Calculated properties

KSnSb [P6₃mc], keeping the KSnAs lattice by GGA-PBEsol → calculated smallest direct gap 1.188 eV
zinc-blende SiGe, -1.5% (001) biaxial strain by GGA-PBE → calculated smallest direct gap 1.409 eV
ZnTe [F-43m], -0.8% biaxial strain in the (001) plane by revPBE → calculated smallest direct gap 1.049 eV [experiment: unstrained ZnTe (cubic, F-43m): band gap = 2.28 eV (300 K, direct)]
3C-carborundum, -1.6% uniaxial strain parallel to [110] by PBE0 → calculated smallest direct gap 6.547 eV [experiment: unstrained SiC (3C, F-43m): smallest direct gap = 5.8 eV (X5v-X1c critical point transition, assigned with band calculation, reflectivity)]
CaCd₂P₂ [P3̄m1] by GW (G0W0@PBE) → calculated smallest direct gap 1.473 eV [experiment: band gap = 1.58 eV (powder, photoluminescence)]
gallium monophosphide by LDA+SOC → calculated smallest direct gap 1.861 eV [experiment: smallest direct gap = 2.8 eV (zincblende, 0 K)]
zinc-blende AlP [F-43m], +0.8% uniaxial strain along [001] by HSE06@PBE → calculated smallest direct gap 4.114 eV [experiment: unstrained AlP (F-43m): smallest direct gap = 3.62 eV (experimental value from Madelung's handbook)]
indium monophosphide, -2.4% uniaxial strain parallel to [111] by mBJ → calculated smallest direct gap 1.529 eV [experiment: unstrained InP (F-43m): band gap = 1.35 eV (300 K)]
strontium monoselenide [Fm3̄m], keeping the BaSe lattice by GW (G0W0@PBE) → calculated smallest direct gap 3.662 eV [experiment: unstrained SrSe (NaCl type, Fm-3m): smallest direct gap = 4.47 eV (single crystal, 2 K, direct gap at X point)]
gallium monoarsenide, at a pressure of 2 GPa by HSE06@PBE → calculated smallest direct gap 1.496 eV [experiment: GaAs (F-43m) at ambient pressure: band gap = 1.43 eV (bulk)]
ZrSiC2 [R3m], at 10 GPa by GGA-PBEsol → calculated smallest direct gap 0.944 eV
rock-salt BaS [Fm-3m] by rev-vdW-DF2 → calculated smallest direct gap 2.215 eV [experiment: smallest direct gap = 3.94 eV (NaCl structure, 2 K, at X)]
InGa₂AlAs₄ [I4̄2m] by WC → calculated smallest direct gap 0.463 eV
dolomite-type CdMgC2O6 [R-3] by HSE06@PBE → calculated smallest direct gap 6.455 eV
wurtzite zinc monoselenide, at a pressure of 1 GPa by HSE06@PBE → calculated smallest direct gap 2.500 eV [experiment: ZnSe (wurtzite, P63mc) at ambient pressure: band gap = 2.8 eV (0 K, direct)]
HfSiC₂ [P4̄m2], +1% (001) biaxial strain by HSE → calculated smallest direct gap 0.646 eV